[vdW-DF2] CoNi2Pd [P4/mmm], (110) slab, 5.4 Å thick film: WF = 5.25 eV
[r²SCAN] Pt3Sn4 [C2/m], (001) slab, 10.8 Å thick film: WF = 4.59 eV
[LDA] RuSc2Sn [P4/mmm], (110) slab, 4.5 Å thick film: WF = 3.95 eV
[OFR2] Al6CoGa2 [P-62m], (10-10) slab, 11.8 Å thick film: WF = 4.24 eV
[OFR2] Ga2IrLaRu [I-4m2], (100) slab, 8.7 Å thick film: WF = 4.11 eV
[PBEsol] Pt2Te [P63/mmc], (0001) slab, 4.3 Å thick film: WF = 5.14 eV
[r²SCAN] Ta2W [I4/mmm], (001) slab, 9.8 Å thick film: WF = 3.99 eV
[vdW-DF-cx] AsSb3Sc6Se2 [C2/m], (010) slab, 11.8 Å thick film: WF = 3.54 eV
[PBEsol] Al4CoCu3 [P4/mmm], (110) slab, 10.3 Å thick film: WF = 4.68 eV
[PBEsol] IrNi [I41/amd], (001) surface, 9.3 Å film: WF = 5.41 eV
[rMS-RPBEl] B2CaCo2N [I4/mmm], (100) slab, 6.9 Å thick film: WF = 3.53 eV
[LDA] Al3Ta2 [Fdd2], (100) slab, 6.8 Å thick film: WF = 4.37 eV
[HSE12] Mg2NiGa3 [Cmcm], (010) surface, 12.7 Å film: WF = 3.95 eV
[r²SCAN] CaIn7Pd2 [I4/mmm], (100) slab, 6.9 Å thick film: WF = 3.97 eV
[mBEEF] AlNiSc2 [P4/mmm], (110) slab, 11.3 Å thick film: WF = 3.83 eV
[r²SCAN] AgF2 [Pbcn], (010) slab, 10.6 Å thick film (remark: doubtful): WF = 7.41 eV
[PBEsol] GeHfS [P4/nmm], (100) slab, 5.4 Å thick film: WF = 4.44 eV
[r²SCAN] Sn4Ti6Y [R-3m], (10-11) slab, 14.5 Å thick film: WF = 3.82 eV
[PBEsol] N6ScZr5 [C2/m], (010) slab, 9.6 Å thick film: WF = 2.70 eV
[r²SCAN] InTi8 [I4/mmm], (100) slab, 17.7 Å thick film: WF = 3.22 eV
[SOGGA] Hf4NiAl [P4/mcc], (101) surface, 4.1 Å film: WF = 3.78 eV
[LDA] CY2 [Fd-3m], (001) slab, 10.2 Å thick film: WF = 2.31 eV; vs experiment: CY2 (R-3m): work function = 2.9 eV (polycrystal, photoelectron spectroscopy)
[r²SCAN] Ru2PtNiAl4 [P4mm], (110) surface, 10.6 Å film: WF = 4.86 eV
[PBEsol] MgSe4V2 [C2/m], (010) slab, 8.5 Å thick film: WF = 4.73 eV